compound & space group & system & functional & remark & result & observed \\
\hline
L12 Au$_{3}$Ag(111) & - & 4.7 Å film & PBEsol & - & average DOS within approximately ±0.2 eV of the Fermi level 0.290 states/eV per atom & - \\
rhombohedral ordered Sn$_{0.3}$Si$_{0.7}$ & No. 160 & substitutional As impurity at the Si site (As$_{Si}$) (site 7 of 7), 4.76% As & rVV10 & - & average DOS within approximately ±0.4 eV of the Fermi level 0.129 states/eV per atom & - \\
rhombohedral LaYAl$_{2}$O$_{6}$ & No. 155 & substitutional Si impurity at the Al site (Si$_{Al}$), 1 in 8 & PET-OMat-S (machine-learned potential) & - & energy of substitution 1.94 eV & - \\
rhombohedral PtTe & No. 166 & nanosheet, 3 layers & r2SCAN+D3(BJ) & - & average DOS within approximately ±0.2 eV of the Fermi level 0.458 states/eV per atom & - \\
hexagonal Y$_{2}$Sc$_{2}$Si$_{3}$ & No. 187 & neutral Y vacancy (V$_{Y}$) (3-fold site), 28-atom cell & r2SCAN & - & average DOS within approximately ±0.4 eV of the Fermi level 0.505 states/eV per atom & - \\
ScAlO3 & R3c & - & PBE & - & average volume per atom 10.0 Å3/atom & ScAlO3 (Pnma): volume 9.30 Å³/atom (293 K, diffraction) \\
orthorhombic Co$_{5}$NiP$_{3}$ & No. 38 & - & PBE & - & theoretical density 7.660 g/cm³; mean nearest-neighbour distance 2.205 Å; lattice parameter along the a axis 3.394 Å; b 9.973 Å; lattice parameter c 5.716 Å; mean separation ⟨d⟩ between nickel and its 4 closest neighbors 2.233 Å & - \\
orthorhombic In$_{2}$BAs$_{3}$ & No. 44 & - & PW91 & - & formation enthalpy -0.02 eV atom⁻¹ & - \\
cubic LaB$_{6}$(110) & No. 221 & 8.8 Å film & PBEsol & - & work function 5.02 eV & work function 2.84 eV (single crystal, (110) face, 300 K, field-emission retarding potential) \\
PdZnAl6 & Pmmm & - & WC & - & average DOS within approximately ±0.4 eV of the Fermi level 0.344 states/eV per atom & - \\
Ti3Nb2C2N3 & R3m & W substituting for Nb (next to 3 C and 3 N), 25% W & PBE & - & average DOS within approximately ±0.4 eV of the Fermi level 0.393 states/eV per atom & - \\
AgIn & C2/m & (100) surface, 7.3 Å film & PBE & - & mean nearest-neighbour distance 2.960 Å; film thickness (nucleus to nucleus) 5.339 Å; min. internuclear distance 2.893 Å & - \\
tetragonal BaO2 & I4/mmm & (001) surface, 6.9 Å film & PW91 & - & VBM depth below vacuum 4.19 eV & - \\
tetragonal Sr$_{2}$TiSnO$_{6}$(100) & No. 87 & 5.6 Å film & PBEsol & doubtful: it includes the strain energy of another functional's geometry & surface energy 1.06 J m-2 & - \\
L10 PtPd & - & under -0.75% of biaxial strain in the (001) plane & r2SCAN & doubtful & average DOS within approximately ±0.4 eV of the Fermi level 1.509 states/eV per atom & - \\
calcite (CaCO$_{3}$) & - & neutral Li in an interstitial position (Li$_{i}$), 40-atom cell & PBE0@PBE & - & calculated energy gap between occupied and unoccupied states 3.587 eV; M$_{tot}$ per cell 1 μB; highest spin moment of any atom 0.198 μB & - \\
NaFeAs & P4/nmm & (100) surface, 9.8 Å film & PBE & doubtful & calculated E$_{g}$ 0.00 eV & - \\
InGa3Se3S & P3m1 & I substituting for Se (site 1 of 3), 1 in 12 & PET-OMat-S+D3(BJ) (machine-learned potential) & - & energy of substitution 0.59 eV & - \\
rhombohedral Al$_{7}$AsSb$_{6}$ & No. 160 & neutral Al vacancy (V$_{Al}$) (site 2 of 7), 42-atom cell, from the pure elements & MACE-MPA-0 (machine-learned potential) & - & defect formation energy 2.27 eV & - \\
rhombohedral GeBi$_{2}$Te$_{4}$ & No. 166 & substitutional Br impurity at the Te site (Br$_{Te}$) (3-fold site), 1 in 16 & LDA & doubtful: it includes the strain energy of another functional's geometry & energy of substitution -0.45 eV & - \\
bcc Ta(110) & - & 11.6 Å film & PBEsol & - & mean nearest-neighbour distance 2.781 Å; film thickness (nucleus to nucleus) 9.085 Å; min. internuclear distance 2.767 Å & - \\
orthorhombic Nb$_{3}$N$_{5}$(001) & No. 63 & 10.3 Å film & LDA & - & VBM depth below vacuum 4.94 eV & - \\
trigonal SnGe$_{7}$Si$_{4}$ & No. 156 & - & PBEsol & - & incompressibility 72 GPa & - \\
monoclinic ZrSnTe$_{4}$ & No. 10 & nanosheet, 2 layers & PBE+D3(BJ) & doubtful: the k-mesh, or the interpolation on it, may be too coarse & average DOS within approximately ±0.2 eV of the Fermi level 0.341 states/eV per atom & - \\